DFT results

Q: What does rigid-ion Morse (force field) give for CaNiSi<sub>2</sub>O<sub>6</sub> clinopyroxene ([001] axis strained uniaxially by -1%)?
A: The E(ε) − E(0) is 0.596 meV/atom and the stress along the uniaxial loading direction (positive for tension) is -1.714 GPa.

Task: estimate the GW (G0W0 from PBE) result for half-Heusler ScNiBi.
Answer: calculated lowest direct bandgap 0.810 eV

Q: What does DFT-LDA give for Cu2PbPAs [P4mm]?
A: The average DOS within approximately ±0.2 eV of the Fermi level is 0.325 states/eV per atom.

Q: What does DFT-LDA give for Cs<sub>2</sub>OsBr<sub>6</sub> [Fm-3m]?
A: The maximum local spin moment is 1.353 μ_B.

Q: What does MACE-MPA-0 (machine-learned potential) give for cubic lead hafnium oxide?
A: The minimum optical phonon frequency ω<sub>min</sub> at the Γ point (imaginary modes negative) is -105.4 cm^-1.

Q: What does rev-vdW-DF2 give for CrTaS2Se2 [P3m1]?
A: The volume is 19 Å³ per atom.

Task: estimate the PET-MAD-S 1.6 (machine-learned potential) result for PbZnSSe [R3m].
Answer: heat of formation -0.6 eV/atom

Task: estimate the GGA-PBE result for TiPt3Si3Ge [Pm].
Answer: volume 16 Å³ per atom

Q: What does PET-MAD-S 1.6 (machine-learned potential) give for wurtzite AlN [P63mc]?
A: The elastic constant C<sub>44</sub> is 117.2 GPa, the ν<sub>H</sub> is 0.230, the Vickers hardness predicted by an empirical model is 19.16 GPa, the speed of sound (longitudinal, polycrystalline) is 10.52 km s⁻¹, the isotropic aggregate V<sub>S</sub> is 6.229 km s⁻¹ and the θ<sub>D</sub> from elastic constants is 941.0 K.
When it is measured, the C44 is 124.6 GPa (single crystal, 300 K), the Poisson's ratio is 0.25 (ceramic, 298 K), the Vickers hardness is 12 GPa (ceramic, hot-pressed), the longitudinal speed of sound is 10127 m/s, or 10.127 km/s (wurtzite), the transverse speed of sound is 6333 m/s (wurtzite) and the Debye temperature is 950 K.

Q: What does r2SCAN meta-GGA give for cuprous hydride (CuH) [P6<sub>3</sub>mc] (-2% biaxial strain parallel to (10-10))?
A: The calculated E<sub>g</sub> is 0.8 eV.

Task: estimate the PBE+U result for Ca2CuNi2O5 [Cmmm].
Answer: heat of formation -1.9 eV/atom

Task: estimate the GGA-PBEsol result for Ga2AlN3 [Cmc21] (-1.6% biaxial strain in the (001) plane).
Answer: calculated lowest direct bandgap 2.666 eV
In the lab, Ga2AlN3 (alloy, P63mc) shows a band gap of 4.09 eV (film, photoluminescence peak).

Q: What does r2SCAN meta-GGA give for Ag [Fm-3m]?
A: The bulk modulus is 103 GPa.
In experiments on Ag (Fm-3m), the bulk modulus is 103.6 GPa (fcc, 298 K).

Q: What does MACE-MPA-0 (machine-learned potential) give for magnesium titanium trioxide (MgTiO<sub>3</sub>) [P4mm] (remark: doubtful: the cell is unstable against strain in DFT)?
A: The elastic constant C<sub>11</sub> is 151.4 GPa, the elastic constant C<sub>12</sub> is 30.46 GPa, the elastic constant C<sub>13</sub> is 20.31 GPa, the elastic constant C<sub>33</sub> is 49.31 GPa and the elastic constant C<sub>44</sub> is -91.96 GPa.

Q: What does HSE06@PBE give for NaAsF<sub>4</sub> [R-3m]?
A: The calculated E<sub>g</sub> is 5.4 eV.

Task: estimate the vdW-DF2 result for RhPt<sub>3</sub>O<sub>8</sub> [P2/m].
Answer: magnetization M 0.1 μB/atom

Q: What does HSE06@PBE give for GeHf<sub>5</sub>N<sub>8</sub> [I-4] (-2.25% biaxial strain parallel to (001))?
A: The calculated lowest direct bandgap is 3.036 eV.

Q: What does PET-MAD-S 1.6 (machine-learned potential) give for Tl<sub>2</sub>TeCl<sub>6</sub> [Fm-3m]?
A: The minimum optical phonon frequency ω<sub>min</sub> at the Γ point (imaginary modes negative) is -41.57 cm^-1.

Task: estimate the HSE06 hybrid DFT result for alpha-PbO2-type tin(IV) oxide [Pbcn].
Answer: calculated lowest direct bandgap 3.029 eV
In the lab, SnO2 (Pbcn) shows a band gap of 3.74 eV (film, optical transmission).

Q: What does GGA-PBEsol give for wurtzite CdS [P63mc] (+1% biaxial strain in the (0001) plane)?
A: The cell parameter a is 4.171 Å, the c lattice constant is 6.657 Å, the ρ<sub>calc</sub> is 4.784 g cm⁻³, the mean NN distance is 2.535 Å, the smallest first-neighbour distance of cadmium is 2.535 Å and the distance from Cd to its farthest first-shell neighbor is 2.536 Å.
As measured, unstrained CdS (P63mc) has a density of 4.82 g/cm³ (300 K). As measured, unstrained CdS (wurtzite, P63mc) has a = 4.135, c = 6.749 Å (298 K).

Q: What does GGA-PBE give for Sc<sub>4</sub>IrPtGa<sub>2</sub> [R-3m] (+1.6% biaxial strain parallel to (0001))?
A: The average DOS within approximately ±0.2 eV of the Fermi level is 0.491 states/eV per atom.

Q: What does GGA-PBEsol give for GeSiO<sub>4</sub> [C2] ([001] axis strained uniaxially by +3%)?
A: The E(ε) − E(0) is 0.581 meV/atom and the stress along the uniaxial loading direction (positive for tension) is 0.439 GPa.

Q: What does GGA-PBE give for Pd5Mg3 [Pbam]?
A: The heat of formation is -0.6 eV/atom.

Q: What does GGA-PBE give for YSc<sub>2</sub>Al<sub>3</sub>N<sub>6</sub> [C2/m]?
A: The electron band mass is 0.25 mₑ.

Task: estimate the HSE06@PBE result for MgZnSe<sub>2</sub> [P6<sub>3</sub>mc] (under 8 GPa).
Answer: calculated E<sub>g</sub> 3.3 eV

Task: estimate the DFT-LDA result for Ir<sub>3</sub>CuAl<sub>12</sub> [Pmm2] (under 10 GPa).
Answer: average DOS within approximately ±0.4 eV of the Fermi level 0.257 states/eV per atom

Q: What does r2SCAN meta-GGA give for HfCrC<sub>2</sub> [P4/mmm] (remark: not the ground state)?
A: The average DOS within approximately ±0.2 eV of the Fermi level is 0.533 states/eV per atom, the mean magnitude of the group velocity on the Fermi surface is 2.485 10⁵ m/s, the DOS spin polarization near E<sub>F</sub> is 83.43 %, the Voigt–Reuss–Hill shear modulus is 119.2 GPa, the polycrystalline Young's modulus (Hill) is 304.8 GPa and the elastic constant C<sub>11</sub> is 462.0 GPa.

Q: What does GGA-PBE give for Zn<sub>6</sub>GaBi [R-3m]?
A: The heat of formation is 0.1 eV/atom.

Q: What does r2SCAN+D3(BJ)-ATM give for In2Ga2AlAs5 [R3m] (remark: doubtful: it includes the strain energy of another functional's geometry)?
A: The heat of formation is -0.4 eV/atom.

Q: What does GGA-PBE give for TiVP2 [Imm2] (+1.6% biaxial strain in the (010) plane)?
A: The distance from P to its farthest first-shell neighbor is 2.508 Å and the (010) out-of-plane strain is -1.475 %.

Task: estimate the TPSS result for BaSrSnTiO<sub>6</sub> [Pmm2] (remark: doubtful).
Answer: directional harmonic mean hole mass ⟨1/m<sub>h</sub>*⟩⁻¹ 1.108 mₑ

Task: estimate the PET-OMat-S (machine-learned potential) result for SnGeO<sub>4</sub> [Cmmm] (ε = +2.4% along [010], all other strain components zero).
Answer: minimum optical phonon frequency ω<sub>min</sub> at the Γ point (imaginary modes negative) 69.47 cm^-1